Simulation summary

When an AlGaSb2(11-20) slab (P3m1, no. 156) (slab thickness = 11.0 Å) is calculated with PBE0@PBE, the E_vac − E_VBM is 5.47 eV.

When a two-dimensional crystal of Al5Ga2InSe8 is calculated with AM05 (remark: doubtful), the E_vac − E_VBM is 5.69 eV.

We ran PBE on a neutral nitrogen vacancy in AsIn3NSb (P3m1, no. 156) (24-site supercell, all Δμ = 0 relative to the elemental phases) and found that its defect formation enthalpy ΔHf is -0.92 eV.

When the (100) surface of CaN2 (I4/mmm) (7.1 Å film) is calculated with r²SCAN+D4, the work function is 2.47 eV.

When CoNiSi4 (Pmmn, no. 59) is calculated with LDA, the formation energy per atom is -0.49 eV per atom.

We ran PBEsol on AlInO3 (R32, no. 155) and found that its static k value is 13.1.

We ran PBE+D3(BJ) on nitrogen substituting for oxygen (1-fold site) in α-O5V2 (Pmmn, no. 59) (10% N substitution) and found that its total spin magnetic moment of the cell is 1 μ_B.

When a (010) surface slab of GeNiPtSi (with a thickness of about 12 Å) is calculated with PBE, the lattice parameter along the a axis is 3.523 Å, the cell parameter along the b axis is 5.524 Å, the mean nearest-neighbour distance is 2.372 Å and the thickness between the outermost atoms is 10.63 Å.

When a two-dimensional crystal of AsBrZr (P3m1, no. 156) (1L nanosheet) is calculated with r2SCAN, the CBM effective mass is 2.03 m0.

We ran PET-OMat-S (machine-learned potential) on zirconium at a substitutional site in hcp Y (P6_3/mmc, no. 194) (site fraction 1/36) and found that its substitution energy is 0.39 eV.

When a 211 MAX phase AlCZr2(11-20) slab (slab thickness = 8.2 Å) is calculated with PET-OMat-S (machine-learned potential), the surface energy σ is 1.76 J m-2.

When a two-dimensional crystal of SSeZr (P3m1, no. 156) (4 ML) is calculated with PBE+D3(BJ), the E_vac − E_CBM is 5.27 eV.

We ran PBE on a CoFeNi(010) slab (Imm2, no. 44) (slab thickness = 3.5 Å) and found that its work function is 4.20 eV.

When a sheet of HfSnS2Se2 (Pm) (1 layer) is calculated with PBE+D3(BJ), the cleavage energy Ecl is 0.36 J m-2.

When chalcopyrite AgGaS2 is calculated with PBE+D3(BJ), the calculated electronic band gap is 1.31 eV. In experiments on it, the band gap is 2.64 eV (300 K, direct, absorption).

We ran PBE on a neutral phosphorus vacancy (next to 3 Ag and 6 Ca) in Ag3AsCa3P2 (P3, no. 143) (27-atom supercell) (remark: doubtful) and found that its total spin magnetic moment of the cell is 0.481 μ_B and its largest atomic spin magnetic moment is 0.020 μ_B.

We ran MACE-MPA-0+D3(BJ) (machine-learned potential) on a chalcopyrite InLiTe2(110) slab (slab thickness = 6.9 Å) and found that its surface energy σ is 0.46 J m-2.

We ran HSE06 on a two-dimensional crystal of InS (P6_3/mmc, no. 194) (3 ML) and found that its calculated electronic band gap is 2.07 eV. Measurements on bulk InS (orthorhombic, Pnnm) find a band gap of 2.11 eV (single crystal, 10 K, optical absorption).

We ran PBE on CaHfO2F2 (R3m) and found that its lattice parameter along the a axis is 3.711 Å, its cell length c is 18.85 Å, its mass density is 6.393 g/cm3, its mean nearest-neighbour distance is 2.165 Å and its mean Ca–neighbor distance (8 nearest neighbors) is 2.426 Å.

We ran PBEsol on Al2B2GaN5 (Cm, no. 8) and found that its isotropic shear modulus μ (Hill approximation) is 159.4 GPa and its aggregate Young's modulus Y (VRH) is 394.0 GPa.

When a MgTe(10-10) slab (P6_3mc, no. 186) (slab thickness = 8.0 Å) is calculated with PBE0@PBE, the E_vac − E_CBM is 3.07 eV.

We ran PET-MAD-S 1.6 (machine-learned potential) on L10 GaTi and found that its mean atomic volume is 15.5 Å³ per atom.

We ran PET-OMat-S (machine-learned potential) on AsGa6In6P9Sb2 (Pm, no. 6) and found that its bulk modulus B is 58 GPa.

When gallium substituting for zinc (site 1 of 2) in MgO2Zn (P3m1, no. 156) (site fraction 1/8) is calculated with PBEsol, the calculated maximum bandgap in the neighbourhood of the Fermi energy is 1.290 eV and the calculated E_gap (HOMO-LUMO) is 0.000 eV. Experiment gives Mg0.5Zn0.5O (alloy) a band gap of 4.5 eV (film).

When tantalum substituting for molybdenum in C2MoSi (P6_3mc, no. 186) (25% Ta substitution) is calculated with PBEsol (remark: doubtful: the average over energy may be far from the value at the Fermi level itself, and can even change the other way), the density of states within about 0.4 eV of the Fermi energy is 0.441 states/eV per atom.

We ran SevenNet-0 (machine-learned potential) on HfNi4Y (F-43m, no. 216) and found that its isotropic shear modulus μ (Hill approximation) is 37.17 GPa, its aggregate Young's modulus Y (VRH) is 103.2 GPa, its largest normal-mode wavenumber at the simulation cell's Brillouin-zone center is 282.2 cm⁻¹, its alloy formation enthalpy from the Fd-3m parent compounds HfNi2 and YNi2 is 48.40 meV atom⁻¹, its Poisson's ratio νH in the Hill approximation is 0.389 and its vL (polycrystal) is 4.609 km/s.

When phosphorus substituting for selenium in 1T-Se2Ta (biaxial ε∥ = -3% on (0001), 12.5% P) is calculated with rev-vdW-DF2, the density of states within about 0.4 eV of the Fermi energy is 0.441 states/eV per atom.

When a BiNaO2(001) slab (C2/c, no. 15) (slab thickness = 9.6 Å) is calculated with PBE, the E_vac − E_CBM is 2.61 eV.

We ran mBJ on Ta substituting for Hf in HfS3 (P21/m) (under +1.5% of biaxial strain in the (001) plane, 1 in 8) and found that its total spin magnetic moment of the cell is 1 μ_B and its largest atomic spin magnetic moment is 0.561 μ_B.

We ran SevenNet-l3i5 (machine-learned potential) on the (010) surface of baddeleyite-type TiO2 (P21/c) (7.3 Å film) and found that its surface energy σ is 1.47 J m-2. As measured, TiO2 (rutile, P42/mnm) has a mean surface energy of 2.2 J/m² (surface enthalpy).

When Cr3Ge2 (P-6m2) is calculated with PBEsol, the density of states within about 0.4 eV of the Fermi energy is 0.786 states/eV per atom.

We ran PET-OMat-S (machine-learned potential) on Al2As10Ga3In5 (Pm, no. 6) and found that its mean atomic volume is 26.6 Å³ per atom.